Q: What does B3LYP give for KInSe₂ (space group No. 15) (at the r2SCAN+rVV10 geometry)?
A: The calculated band gap is 2.81 eV.
When KInSe2 (C2/c) is measured, the band gap is 2.71 eV (film, UV/visible spectroscopy).